NiHfF$_6$ [#148] by r²SCAN+U → D$_{calc}$ 5.15 g/cm³, formation energy ΔE$_{cp}$ relative to the most competing phases 13 meV atom⁻¹
BaZn$_3$Al$_2$ [#191] by Meep, on r²SCAN → dense-line contrast of the mask 94.3 %, mask ΔBF between two pitches 19.4 nm
CdGaPS [#160] by r²SCAN+rVV10 → calculated Kane energy at the minimum direct band gap 8.26 eV
NiTi$_2$O$_5$ [#63], temperature: 300, grain: 4 by Boltzmann equation in r²SCAN+U → mean phonon Γ/ω at 300 K (r2SCAN+U BTE) 3.03 %, relative contribution of phonon coherences to the lattice thermal conductivity at 300 K (BTE, r2SCAN+U) 7.54 %
Mg$_2$CdTe$_3$ [#44] by r²SCAN+rVV10 → shear modulus 13 GPa, modulus of elasticity in tension 36 GPa
Ti$_3$GeO$_8$ [#38] by r2SCAN → bulk elastic modulus 220 GPa
CdBeSe2 [Pna21] by r²SCAN, an upper bound → barrier height ΔE for switching the polarization from +P to −P 206.5 meV atom⁻¹
In$_4$Sn$_3$O$_{12}$ [#2] by HSE06 → net magnetic moment μ 0.00 μB per atom
FeSn$_2$ (iron distannide) [#140] by r2SCAN → cell volume per atom 19.3 A^3/atom; vs observed: volume = 18.92 Å³/atom (295 K, diffraction)
Re$_2$N [#194], gap: HSE06, wavelength: 365, period: 100, width: 30, height: 250 by Meep, on r²SCAN → pass-axis transmittance of the wire grid at 365 nm 42 %
In$_4$SnTe$_7$ [#31] by HSE06 → calculated smallest valence-to-conduction band separation at the same k-point 1.53 eV
CuZn$_2$GaTe$_4$ [#121] by perturbation theory (r²SCAN) → ε$_{inf}$ specified in the AMSET settings 9.4
IrTaO$_4$ [#109] by r2SCAN → D$_{calc}$ 10.66 g/cm³, formation energy ΔE$_{cp}$ relative to the most competing phases 95 meV atom⁻¹, cohesive energy per atom 6.47 eV per atom
LiNb$_2$B$_6$ [#191] by G0W0@r²SCAN → hot-electron lifetime at 2 eV (G0W0) 11.4 fs, electron inelastic mean free path λ at 2 eV in the G0W0 approximation 5.6 nm, electron inelastic mean free path λ at 5 eV in the G0W0 approximation 1.3 nm, τ$_h$ at 2 eV (G₀W₀) 12.9 fs, G0W0 hole inelastic mean free path at 2 eV 6.7 nm
Sc$_2$ZrOs$_2$Cd [#123] by r2SCAN → D$_{calc}$ 10.01 g/cm³, formation energy ΔE$_{cp}$ relative to the most competing phases 6 meV atom⁻¹, cohesive energy per atom 5.70 eV per atom, N(E$_F$) 0.40 per eV per atom
Pd5P2 [C2/c] by anisotropic Eliashberg theory in r²SCAN → r2SCAN superconducting critical temperature from the anisotropic Eliashberg equations 0.7 K; vs observed: Pd5P2 (phase not stated): superconducting temperature = 0.7 K
Sb$_4$Te$_2$Se [#166] by Meep, on r²SCAN+D4 → wire-grid polarizer extinction ratio at 248 nm 15.6 dB, pass-axis transmittance of the wire grid at 248 nm 45 %
HfO$_2$ (hafnium dioxide) [#60] by r2SCAN → D$_{calc}$ 9.51 g/cm³, formation energy ΔE$_{cp}$ relative to the most competing phases 27 meV atom⁻¹, cohesive energy per atom 7.79 eV per atom; vs observed: HfO2 (monoclinic, P21/c): cohesive energy = 7.81 eV per atom (atomization enthalpy at 298 K, thermochemical cycle); HfO2 (tetragonal, P42/nmc): density = 10.01 g/cm³ (theoretical density)
MnFe$_2$Ga$_3$ [#65] by r2SCAN → shear modulus 66 GPa, modulus of elasticity in tension 169 GPa
HfGe$_2$O$_6$ [#136] by r2SCAN → LTC in the direction of easiest heat flow at 300 K from the phonon Boltzmann equation at the r2SCAN level 12.05 W/m·K
BiBO3 [P21/c] by AMSET without the carriers' screening of phonons (r²SCAN's bands fitted to HSE06's, with spin-orbit coupling) → POP share of the total hole scattering rate at 600 K (pure crystal) 98 %, AMSET p-type PF_best/PF_worst at 600 K and the optimal doping for the best axis 2.8, p-type PF_max (AMSET, best axis, 600 K) 2.2 μW/(cm K²), AMSET-predicted p-type electrical conductivity at a carrier density of 10¹⁹ cm⁻³ and T = 600 K 4 S/cm, μ$_h$ (p = 10¹⁹ cm⁻³, 600 K, AMSET) 2 cm2/V·s
TiV$_2$O$_4$ [#65] by r²SCAN+rVV10 → maximum local moment m$_{max}$ 1.91 Bohr magnetons, saturation magnetization 0.00 T, energy change from FM to the most stable non-FM ordering -292 meV per magnetic atom
CdI2-type titanium(IV) telluride by vdW-DF-cx → enthalpy of formation -0.72 eV per atom; vs observed: formation enthalpy = -50.9 kcal/mol
CaMn2O4 [Pbcm] by Boltzmann equation in r²SCAN+U (remark: without scattering by spins) → lattice thermal conductivity anisotropy κ$_{max}$/κ$_{min}$ at 300 K (r2SCAN+U, BTE) 1.45, lowest directional κ$_L$ at 300 K (r2SCAN+U, phonon BTE) 5.15 W/m·K, directionally averaged κ$_L$ at 300 K (BTE, r2SCAN+U) 5.98 W/m·K, average lattice thermal conductivity at 300 K for a grain size of 20 nm (r2SCAN+U) 3.23 W/m·K